Within PBEsol, hexagonal NbVC₂ [No. 187] is found to have a density of states within about 0.2 eV of the Fermi level of 0.584 states/eV per atom, a mean Fermi velocity of 4.438 10⁵ m/s, a Drude plasma energy (mean over directions) of 5.407 eV, a Drude plasma energy (in the basal plane) of 4.668 eV, a Drude plasma energy (along c) of 6.643 eV and a resistivity times mean free path, ρλ (mean over directions) of 8.235 10⁻¹⁶ Ω m².
rhombohedral Sn₃Te₅Se [No. 146] was studied in rVV10, where its formation energy equals -0.15 eV per atom.
monoclinic Al₂GaBN₄ [No. 6] was studied in r2SCAN, where its static dielectric constant equals 15.5.
tetragonal Fe2B [I4/mcm] was studied in r2SCAN (remark: without LO-TO splitting), where its highest zone-center phonon frequency equals 576 cm⁻¹.
Within TPSS, beta-cristobalite SiO₂ [No. 122] (+1.5% shear strain between [110] and [001]) is found to have a computed band gap of 6.03 eV. Experimentally, unstrained SiO2 (P3221) has an optical gap of 9.65 eV (low-loss EELS onset).
tetragonal InHfS [No. 129] was studied in PET-OMAD-S (machine-learned potential) (remark: without LO-TO splitting), where its highest zone-center phonon frequency equals 284 cm⁻¹.
Within LDA, K2Li2MgZnTe4 [Cm] is found to have a hole mass (harmonic mean over directions) of 0.485 m_e.
rhombohedral ordered AlAs₀.₂Sb₀.₈ [No. 160] (+1.5% shear strain between [0001] and [11-20]) was studied in MACE-MPA-0 (machine-learned potential), where its lowest optical phonon at the zone centre (negative if imaginary) equals 37.49 cm⁻¹.
rhombohedral Y₂SH₄ [No. 166] was studied in r2SCAN+SOC, where its mean electron effective mass equals 0.52 electron masses.
Within LDA, cubic Al₃Co₂Si [No. 224] is found to have a volume of 13.7 Å³ per atom.
2H-AlP was studied in PBEsol, where its energy relative to the zinc blende structure equals 2.68 meV/atom.
Within PBEsol, Ga2Al2N3P [Cmm2] is found to have a formation energy of -0.69 eV per atom.
Within PBEsol, orthorhombic MgBa [No. 63] is found to have a computed band gap of 0.00 eV.
1T-HfS2 [P-3m1] (at 1 GPa) was studied in PET-OMat-S+D3(BJ) (machine-learned potential), where its volume equals 21.0 Å³ per atom.
monoclinic Cd₂BaCs₂Se₄ [No. 12] was studied in r2SCAN, where its shortest distance from Ba to its first shell of neighbours equals 3.243 Å and its longest distance from Ba to its first shell of neighbours equals 3.830 Å.
Within PBEsol, B2 CoGa [Pm-3m] is found to have a density of states within about 0.2 eV of the Fermi level of 0.707 states/eV per atom, a mean Fermi velocity of 2.673 10⁵ m/s, a shear modulus (Hill average) of 75.33 GPa, a Young's modulus (Hill average) of 201.0 GPa, an elastic constant C11 of 250.0 GPa and an elastic constant C12 of 178.4 GPa.
Within r2SCAN, hexagonal MgInTi₄C₂ [No. 187] is found to have a resistivity from phonons at 300 K (in the basal plane) of 12.68 μΩ cm, a resistivity from phonons at 300 K (along c) of 88.38 μΩ cm, an electron-phonon coupling constant λ of 0.201 and an electrons' mean free path at 300 K of 10.35 nm.
Within LDA+SOC, rhombohedral IrRbS₂ [No. 166] is found to have a mean electron effective mass of 0.37 electron masses.
ZrPd2Au [I4/mmm] (at 20 GPa) was studied in OFR2, where its density of states within about 0.2 eV of the Fermi level equals 0.298 states/eV per atom and its mean Fermi velocity equals 6.254 10⁵ m/s.
Within HSE06, L12 MnNi3 [Pm-3m] (+1% uniaxial strain along [001]) (remark: without LO-TO splitting) is found to have a highest zone-center phonon frequency of 290 cm⁻¹.
Within PET-OMat-S (machine-learned potential), orthorhombic AlCuNi [No. 63] is found to have a lowest optical phonon at the zone centre (negative if imaginary) of 59.29 cm⁻¹.
Ag3Pt5 [Amm2] was studied in PBEsol, where its computed band gap equals 0.00 eV.
tetragonal AlScLi₂O₄ [No. 121] was studied in PBEsol, where its formation energy equals -2.83 eV per atom.
Zn5S4Se [R3m] was studied in Stillinger-Weber (force field), where its bulk modulus equals 83 GPa.